{"formula": "ordered Hf0.375Zr0.625Si", "sg": "Pm, no. 6", "xc": "SCAN", "density of states within about 0.4 eV of the Fermi level [states/eV per atom]": 0.277}
{"formula": "Al2W3", "sg": "C2/m", "case": "on the lattice of Ti2W3", "xc": "PBEsol", "mean distance to the nearest neighbour [Å]": 2.696, "mean distance from the Al site to its 14 nearest neighbours [Å]": 2.909}
{"formula": "calcium dichloride", "sg": "Fm-3m, no. 225", "xc": "SCAN", "volume [Å³ per atom]": 24.8, "observed": "CaCl2 (Pnnm): volume 28.09 Å³/atom (diffraction)"}
{"formula": "tin(II) oxide", "case": "2D sheet", "xc": "PBEsol", "ionization potential [eV]": 5.54}
{"formula": "Cd4PTe2Br", "sg": "Pmm2, no. 25", "xc": "PBE0@PBE", "computed band gap [eV]": 1.53}
{"formula": "Ge4S2SeTe", "sg": "Pm, no. 6", "case": "-1% biaxial strain parallel to (001)", "xc": "HSE06@PBE", "computed band gap [eV]": 0.87}
{"formula": "GaAlO3", "sg": "Cm, no. 8", "case": "uniaxial [001] strain of -2%", "xc": "PBEsol", "longest distance from Ga to its first shell of neighbours [Å]": 2.044, "mean transverse strain [%]": 0.652}
{"formula": "cubic cesium trichlorogermanate", "xc": "PBEsol", "bulk modulus [GPa]": 32}
{"formula": "Sr3TiRuO7", "sg": "I4mm, no. 107", "case": "-3% biaxial strain parallel to (110)", "xc": "SevenNet-l3i5 (machine-learned potential)", "volume [Å³ per atom]": 12.9}
{"formula": "ordered NiGe0.25Si0.75", "sg": "P2_1, no. 4", "xc": "optB88-vdW", "formation energy [eV per atom]": -0.37}
{"formula": "PtPdSi2", "sg": "P2_1, no. 4", "xc": "r²SCAN", "density of states within about 0.2 eV of the Fermi level [states/eV per atom]": 0.239}
{"formula": "HfNb5N6", "sg": "P-31m, no. 162", "xc": "PBE", "density [g/cm³]": 9.038, "mean distance to the nearest neighbour [Å]": 2.247, "lattice constant a [Å]": 5.133, "lattice constant c [Å]": 5.853, "mean distance from the Nb site to its 6 nearest neighbours [Å]": 2.249}
{"formula": "RuIr5", "sg": "C2/m, no. 12", "xc": "rVV10", "density of states within about 0.2 eV of the Fermi level [states/eV per atom]": 0.863}
{"formula": "Fe3Co2", "sg": "Fmmm", "case": "+1% biaxial strain in the (100) plane", "xc": "PBEsol", "net magnetic moment [μB per atom]": 2.13}
{"formula": "Al2ScInN4", "sg": "P2/m", "xc": "GW (G0W0@PBEsol)", "computed band gap [eV]": 3.01}
{"formula": "TaW3S8", "sg": "Pmm2, no. 25", "xc": "LDA", "remark": "doubtful: it includes the strain energy of another functional's geometry", "formation energy [eV per atom]": -1.08}